1. InAlGa2As4 (space group P-42m): hybrid DFT (HSE06) computed bandgap energy 1.09 eV
2. SiGe (space group Pnma), (001) surface, 10.3 Å film, hydrogen-capped: DFT (PBE) computed bandgap energy 0.71 eV [measured: Si0.5Ge0.5 (alloy, amorphous): optical gap = 1.45 eV (film, hydrogenated a-Si,Ge:H, about 50 at.% Ge, glow discharge, Tauc plot)]
3. niobium, (110) facet, 4.7 Å thin film: PW91 computed bandgap energy 0.00 eV [measured: bulk Nb (Im-3m): band gap = 0 eV (a metal, no gap)]
4. Sn2Si3C2Ge3 (space group R3m), (11-20) facet, 3.7 Å thin film: vdW-DF-C09 computed bandgap energy 0.23 eV
5. magnesium silicon arsenide, film with its surfaces parallel to the (11-20) planes, thickness ≈ 10 Å, indices referred to the ordered cell, Bi substituted for the outermost As: DFT (PBEsol) computed bandgap energy 0.25 eV
6. HfTiN (space group Pmn21), (100) facet, 7.9 Å thin film: DFT (PBE) computed bandgap energy 0.00 eV
7. Hf3N2O3 (space group Cmcm): DFT (PBE) computed bandgap energy 3.28 eV
8. CdI2-type germanium diiodide: DFT (LDA) computed bandgap energy 1.81 eV [measured: band gap = 2.59 eV (optical measurement)]
9. YSc2InN4 (space group I-4m2), (100) surface, 11.6 Å film: hybrid DFT (HSE06) computed bandgap energy 1.97 eV
10. GeSSe (space group P3m1), sheet, 1 layer: PBE+D3(BJ) (remark: doubtful: the gap is so narrow that the bands may be crossed or inverted) computed bandgap energy 0.09 eV
11. Ta2VC3 (space group Immm), (010) facet, 10.9 Å thin film: optB88-vdW computed bandgap energy 0.00 eV
12. tin dioxide (space group P3221): HSE06@PBE computed bandgap energy 3.43 eV [measured: SnO2 (phase not stated): band gap = 3.5 eV (approximate value, undoped n-type)]
13. aluminum tantalate (space group Cmc21): HSE06@PBE computed bandgap energy 5.09 eV
14. MgZn2Si2GeP6 (space group Cm): DFT (PBEsol) computed bandgap energy 0.00 eV
15. Al5PAs4 (space group Imm2): HSE06@PBE computed bandgap energy 2.11 eV
16. α-quartz silica: DFT (PBE) computed bandgap energy 5.60 eV [measured: band gap = 9.0 eV (quartz, approximate)]
17. Bi4SeS5 (space group Pm): PBE0 computed bandgap energy 1.63 eV
18. Ti2Co4AgAl (space group Cmmm), (100) surface, 12.1 Å film: DFT (PBEsol) computed bandgap energy 0.00 eV
19. wurtzite cadmium sulfide, (11-20) facet, 4.2 Å thin film: HSE06@PBE computed bandgap energy 3.23 eV [measured: bulk CdS (P63mc): band gap = 2.42 eV]
20. zirconium titanate (space group Pc): HSE03 computed bandgap energy 4.20 eV [measured: ZrTiO4 (alloy, Pbcn): band gap = 3.65 eV (diffuse reflectance at room temperature)]
21. sinoite (disilicon dinitride oxide), (010) facet, 11.0 Å thin film: HSE06@PBE computed bandgap energy 4.65 eV
22. AlBSb2 (space group R3m): WC computed bandgap energy 0.00 eV
23. In2GaAlAs4 (space group Cm): HSEsol computed bandgap energy 0.79 eV
24. aluminum nitride, free-standing 2D crystal: HSEsol computed bandgap energy 4.04 eV
25. In2SbCl (space group P-6m2), free-standing 2D crystal, 2 monolayers: hybrid DFT (HSE06) computed bandgap energy 0.00 eV
26. MoO2-type technetium dioxide, (010) facet, 4.8 Å thin film: DFT (r2SCAN) computed bandgap energy 0.00 eV
27. indium(I) iodide (space group Cmcm), (010) facet, 12.4 Å thin film: DFT (LDA) computed bandgap energy 1.25 eV
28. chalcopyrite silver gallium selenide, (110) facet, 8.4 Å thin film: DFT (PBEsol) computed bandgap energy 1.41 eV [measured: bulk AgGaSe2 (I-42d): band gap = 1.8 eV (powder, optical band gap)]
29. InAl2GaSe6 (space group Cm), free-standing 2D crystal, 2 monolayers: HSE06@PBE computed bandgap energy 1.07 eV
30. BiBa3N (space group P63/mmc): DFT (LDA) computed bandgap energy 0.62 eV
31. HfTiO4 (space group Pmn21), (100) surface, 3.9 Å film: DFT (PBE) computed bandgap energy 4.24 eV [measured: HfTiO4 (orthorhombic, Pbcn): optical gap = 3.42 eV (film, as deposited, indirect allowed transition, XPS Hf:Ti 0.48:0.52, optical absorption)]
32. FeCo2Pd (space group P4mm), (110) facet, 3.7 Å thin film: DFT (PBE) computed bandgap energy 0.00 eV